1. RbSb4F13 in I4/m: r2SCAN+rVV10 atomic volume 15.8 Å³/atom; vs experimental value: volume = 16.92 Å³/atom (diffraction)